First-principles data

Crystal  Space group  observed  Theory  Remark  Volume [Å³ per atom]
tungsten oxide (WO3)  R-3c, rhombohedral  WO3 (P21/c): volume 13.24 Å³/atom (diffraction)  r2SCAN  doubtful: two programs disagree under PBEsol  13.1
Sc3BiN  R-3m  -  PET-OMat-S (machine-learned potential)  -  18.3
gold mercury sulfide (AuHgS)  C2/m, monoclinic  -  PET-OMAD-S (machine-learned potential)  -  23.6
hafnium zirconium gold nitride (HfZr2AuN)  P4/mmm, tetragonal  -  r2SCAN  -  17.3